Task: estimate the r2SCAN result for monoclinic lead chromate.
Answer: calculated minimum direct energy gap 2.15 eV
As measured, PbCrO4 (P21/c) has a band gap of 2.3 eV.

Q: What does HSEsol give for HoAu2 (I4/mmm)?
A: The ΔE_f is -0.92 eV/atom.

Q: What does vdW-DF3-opt2 give for grossular (Ca3Al2Si3O12)?
A: The atomic volume is 10.4 A^3/atom.
When it is measured, the volume is 10.38 Å³/atom (205 K, diffraction).

Task: estimate the r2SCAN+rVV10 result for calcite-type GaBO3 (R-3c).
Answer: atomic volume 8.5 A^3/atom
As measured, it has a volume of 8.53 Å³/atom (100 K, diffraction).

Task: estimate the r2SCAN+rVV10 result for FeAl2O4 (Fd-3m).
Answer: ΔE_f -2.77 eV/atom
Experimentally, it has a formation enthalpy of -470 kcal/mol, or -2.91 eV/atom (298 K).

Task: estimate the G₀W₀@r2SCAN result for KAg2PS4 (I-42m) (r2SCAN-optimized structure).
Answer: calculated band gap 2.53 eV
Measurements on it find an optical gap of 2.92 eV (at an unstated temperature, from a Tauc plot).

Task: estimate the rev-vdW-DF2 result for C15 ZrZn2 (Fd-3m).
Answer: Zr spin magnetic moment m_s 0.49 μB

Q: What does PBEsol give for cubic Laves phase GdFe2?
A: The ΔE_f is -0.06 eV/atom.
In experiments on GdFe2 (Fd-3m), the formation enthalpy is -35 kJ/mol, or -0.12 eV per atom (at 298 K, by solution calorimetry).

Task: estimate the PBE result for B2 TiFe.
Answer: longitudinal sound velocity 6.98 km s⁻¹, speed of sound (shear) 3.84 km s⁻¹ and Debye temp. 539 K
Experimentally, it has a Debye temperature of 529 K (CsCl type, Mossbauer lattice temperature from 78-295 K slope, bare Fe atom mass assumed, 57Fe Mossbauer recoil-free fraction).

Q: What does revPBE+D3 give for hexagonal copper(II) selenide?
A: The lattice parameter a is 3.951 angstrom and the unit cell dimension c is 17.045 angstrom.
As measured, it has a = 3.94, c = 17.26 Å (hexagonal).

Q: What does PBE give for Na2CdSnS4 (C2)?
A: The ΔE_f is -0.81 eV/atom.

Task: estimate the r2SCAN0 result for Zn2Mo3O8 (P63mc) (structure from r2SCAN with a Hubbard U correction).
Answer: calculated band gap 3.87 eV
Measurements on Zn2Mo3O8 (P63mc) find a band gap of 1.75 eV (polar hexagonal A2Mo3O8 (kamiokite type), single crystal, optical transmittance).